Simulation summary

| formula | symmetry | case | functional | remark | result | experimental value |
|---|---|---|---|---|---|---|
| orthorhombic ordered Ga0.6Al0.4P0.6Sb0.4 | Imm2 | (001) biaxial strain, ε∥ = -3%, ε⊥ = 0 | r²SCAN | - | nearest-neighbor distance averaged over all atoms 2.374 angstrom; shortest Sb–X distance (X in the first shell) 2.545 angstrom; longest Sb–X distance (X = first-shell neighbor) 2.598 angstrom | - |
| antifluorite Mg2Si | - | (110) biaxial strain, ε∥ = +3%, ε⊥ = 0 | r²SCAN | without LO-TO splitting | highest-frequency Γ mode without LO–TO splitting 270 cm^-1 | unstrained Mg2Si (Fm-3m): highest zone-centre phonon = 267 cm⁻¹ (at 300 K) |
| monoclinic C3 Si3 Sn2 | Pm | - | HSE | - | V/N 15.0 Å³ per atom | - |
| orthorhombic C3 Nb2 Zr1 | Immm | - | PET-MAD-S 1.6 (machine-learned potential) | - | V/N 11.8 Å³ per atom | - |
| tetragonal Ge1 Pt1 Si3 V3 | P4mm | - | GGA-PBEsol | - | formation energy per atom -0.25 eV/atom | - |
| tetragonal Pd5 Sb1 Sc1 | P4/mmm | using the ScPd5As cell parameters | r²SCAN | - | electrical resistivity at 300 K 13.6 μΩ-cm | - |
| monoclinic ordered Sn0.5Ge0.5Se2 | C2/m | ε_biax = +1.5% in the (100) plane | PET-OMAD-S+D3(BJ) (machine-learned potential) | doubtful: it relaxed to a cell whose proportions differ from the given one's by over 8% | V/N 21.8 Å³ per atom | - |
| cubic F3 Pb1 | Fm-3m | - | vdW-DF | - | formation energy per atom -2.17 eV/atom | - |
| trigonal ordered Ga0.75Al0.25P0.5As0.5 | P3m1 | - | GFN1-xTB (tight binding) | - | V/N 22.7 Å³ per atom | - |
| CaTlInBrCl3 | Cm | - | LDA | doubtful: it includes the strain energy of another functional's geometry | enthalpy of mixing ΔH_mix from the Cm end members CaTlInBr4 and CaTlInCl4 7.821 meV/atom | - |
| In3Ga2PAs4 | Imm2 | - | GGA-PBEsol | - | Debye temperature derived from elastic moduli 278.1 K | - |
| RbKLiRhH6 | P3m1 | - | PET-OMAD-S (machine-learned potential) | without LO-TO splitting | highest-frequency Γ mode without LO–TO splitting 1851 cm^-1 | - |
| orthorhombic Al2 Ga1 N3 | Imm2 | under 9 GPa pressure | revM06 | - | calculated direct band gap 6.487 eV | Al2 Ga1 N3 (alloy, P63mc): band gap = 4.87 eV (film, optical transmittance and reflectance) |
| tetragonal ordered BaAl2Si1.5Ge0.5 | P-4m2 | - | GGA-PBEsol | - | lowest q = 0 optical phonon frequency ν_opt (minus sign if imaginary) 65.05 cm^-1; phonon-induced electrical resistivity parallel to the basal plane at 300 K 14.48 μΩ-cm; phonon-limited resistivity along the c axis at 300 K 189.6 μΩ-cm; electron-phonon coupling constant λ 0.555; 300 K electron mean free path 7.216 nm | - |
| hexagonal Nb1 Te2 | P63/mmc | - | HSE06+D3(BJ) | - | calculated electronic band gap 0.00 eV | Nb1 Te2 (C2/m): band gap = 0 eV (a metal, no gap) |
| tetragonal Sc1 Ti1 Zn1 | P4/nmm | - | GGA-PBEsol | - | electrical resistivity at 300 K 62.8 μΩ-cm | - |